| Formula | Space group | Case | observed | Functional | Remark | Result |
|---|---|---|---|---|---|---|
| In$_4$GaAs$_2$Sb$_3$ | R3m | - | - | PET-OMat-S (machine-learned potential) | without LO-TO splitting | top zone-centre optical mode 202 cm^-1 |
| Li$_2$AgSbS$_4$ | I-42m | - | - | GGA-PBEsol | doubtful | hole effective mass m$_h$* harmonically averaged over directions 0.649 mₑ |
| ScIn$_2$N$_3$ | Imm2 | - | - | GGA-PBEsol | - | speed of sound (shear waves, polycrystal) 2.800 km s⁻¹; θ$_D$ from the mean sound velocity 380.4 K |
| Na$_2$ScSbS$_4$ | P2/m | - | - | r2SCAN+D3(BJ)-ATM | - | average volume per atom 21.1 A^3/atom |
| Pt$_3$Se$_2$S$_6$ | P1 | - | - | HSE | - | computed band gap E$_g$ 0.00 eV |
| CsLiH$_2$ | R3m | - | - | SCAN | - | computed smallest direct gap 3.085 eV |
| Ba$_2$RuInO$_6$ | Fm-3m | - | - | HSEsol | not the ground state; without LO-TO splitting | top zone-centre optical mode 811 cm^-1 |
| Ag$_2$Zn$_2$AlGaTe$_6$ | P1 | - | - | LDA | - | average volume per atom 28.7 A^3/atom |
| LaSi2TaO8 | I-4m2 | - | - | GGA-PBEsol | doubtful | m$_e$* 2.14 mₑ |
| SnGe | Pmma | pressure: 4 GPa | - | HSE | - | computed band gap E$_g$ 0.00 eV |
| YScAuAg | P4mm | - | - | r²SCAN | - | formation enthalpy -0.61 eV/atom |
| AgPSnS$_4$ | Imma | - | - | HSE | - | computed smallest direct gap 1.336 eV |
| GeSi$_6$C | R3m | uniaxially strained by +2.4% along [1-100] | - | r²SCAN | - | lowest zone-centre optic mode frequency (negative when imaginary) 90.96 cm^-1 |
| HgMg$_5$S$_3$Se$_3$ | P3m1 | - | - | HSE | - | mass density 3.622 g cm⁻³; ⟨d$_{NN}$⟩ 2.511 angstrom; length of lattice vector a 4.139 angstrom; c 20.24 angstrom; average distance from the Mg site to its 4 nearest neighbors 2.530 angstrom |
| FeSbS | Pmn21 | - | FeSbS (P21/c): volume = 16.59 Å³/atom (diffraction) | PET-OMat-S (machine-learned potential) | - | average volume per atom 17.2 A^3/atom |
| SrMgPtGe2 | I-4m2 | - | - | GGA-PBEsol | - | elastic stiffness coefficient c$_{33}$ 152.2 GPa; elastic stiffness coefficient c$_{44}$ 53.37 GPa; Hill-averaged Poisson ratio 0.256; longitudinal wave speed c$_L$ in a polycrystal 4.337 km s⁻¹; speed of sound (shear waves, polycrystal) 2.483 km s⁻¹; θ$_D$ from the mean sound velocity 302.1 K |
| Ni4AuSn3 | P4/mmm | - | - | OFR2 | - | DOS within ~0.2 eV of E$_F$ 0.449 states/eV per atom |
| RaMgAsH | P3m1 | - | - | GGA-PBEsol | - | hole effective mass m$_h$* harmonically averaged over directions 0.626 mₑ; G$_{VRH}$ 26.35 GPa; Hill-averaged Young's modulus 64.88 GPa; elastic stiffness coefficient c$_{11}$ 93.76 GPa; elastic stiffness coefficient c$_{12}$ 36.03 GPa |
| Sn$_2$GePb$_2$ | R-3m | - | - | HSE | - | formation enthalpy 0.18 eV/atom |
| TaNi2Ga | P4/mmm | on the lattice of VNi2Ga | - | GGA-PBEsol | - | ρλ perpendicular to the c-axis 5.950 10⁻¹⁶ Ω m²; ρ$_0$ × λ (∥ c) 8.804 10⁻¹⁶ Ω m² |
| Cs$_2$BrClF$_4$ | P2/m | - | - | LDA | - | formation enthalpy -1.99 eV/atom |
| Sr$_2$MgBi$_2$ | Cmc2$_1$ | - | - | GGA-PBEsol | - | average volume per atom 34.6 A^3/atom |
| Ti3N4 | R-3m | - | - | r²SCAN | - | average volume per atom 9.9 A^3/atom |
| NaLi$_2$Sb | Amm2 | - | - | r²SCAN | doubtful | hole effective mass m$_h$* harmonically averaged over directions 0.491 mₑ |